DFT (LDA) gives FeCoNi [Imm2] (+1.5% uniaxial strain along [010]) a d_max from Co to its first coordination shell of 2.452 Å and a mean ε_trans of -0.493 %.
DFT-PBEsol gives Ni₃Cu₃Sn₂ [Amm2, orthorhombic] ((001) in-plane biaxial strain of +1.5%, no out-of-plane cell relaxation) a DOS within ~0.2 eV of EF of 0.532 states/eV per atom, a total energy per atom referenced to zero strain of 6.067 meV per atom and a ⟨σ∥⟩ (tension positive) of 4.952 GPa.
rev-vdW-DF2 gives WMoSe₂Te₂ [P6̄m2, hexagonal] ((0001) in-plane biaxial strain of +2.4%) a theoretical energy gap of 0.2 eV.
PBE+U gives Cu₂InScO₄ [P2/m, monoclinic] an electron band mass of 0.58 m₀.
DFT-PBEsol predicts that hexagonal zinc telluride [P6₃mc, hexagonal] (at 6 gigapascals) (remark: without LO-TO splitting) has a highest-frequency Γ mode without LO–TO splitting of 218 cm^-1. As measured, ZnTe (zinc blende, F-43m) at ambient pressure has a highest zone-centre phonon of 177 cm⁻¹ (single crystal, 300 K, off-resonance Raman).
EAM (force field) gives Ni₂Cu₃ [R3̄m, rhombohedral] (+1% [0001] uniaxial strain) a V/N of 12 Å³/atom.
DFT-PBE predicts that Ba₂TiSnO₆ [Pmm2, orthorhombic] (-1.6% [001] uniaxial strain) has a theoretical smallest valence-to-conduction band gap at the same k-point of 2.211 eV.
DFT-PBEsol gives potassium bromide [Fm3̄m, cubic] (cell parameters taken from KCl) (remark: without LO-TO splitting) a highest-frequency Γ mode without LO–TO splitting of 154 cm^-1. When KBr (Fm-3m) is measured, the highest zone-centre phonon is 115 cm⁻¹ (film, far-infrared transmission).
DFT-r2SCAN gives YAl₃Te₄ [I422, tetragonal] (cell parameters taken from YIn₃Te₄) a DOS within ~0.2 eV of EF of 0.680 states/eV per atom.
DFT-r2SCAN predicts that wolframite-type scandium niobate [P2/c, monoclinic] has a theoretical energy gap of 4.0 eV. In experiments on it, the band gap is 4.8 eV (monoclinic wolframite-type, powder, UV-vis diffuse reflectance).
DFT (LDA) gives Ag₅CuSn₂ [Pm, monoclinic] a ΔEf of 0.0 eV atom⁻¹.
DFT-PBEsol predicts that PdAuBi4Sb4 [C222] has a theoretical density of 10.07 g/cm3, a ⟨dNN⟩ of 2.853 Å, a lattice parameter along the a axis of 6.482 Å, a lattice parameter b of 12.41 Å, a unit-cell edge length c of 6.672 Å and an avg. NN distance at the Bi site (4 neighbors) of 3.052 Å.